* Cd4BeSeTe4 (I-4m2): LDA volume per atom 29 Å³ per atom
* CsRbK2BeAs2 (R3m): PET-MAD-S 1.6 (machine-learned potential) volume per atom 38 Å³ per atom
* K7TaO6 (R3): MACE-MPA-0+D3(BJ) (machine-learned potential) volume per atom 18 Å³ per atom
* cubic perovskite strontium metasilicate: r2SCAN volume per atom 10 Å³ per atom [measured: SrSiO3 (C2/c): volume 14.87 Å³/atom (293 K, diffraction)]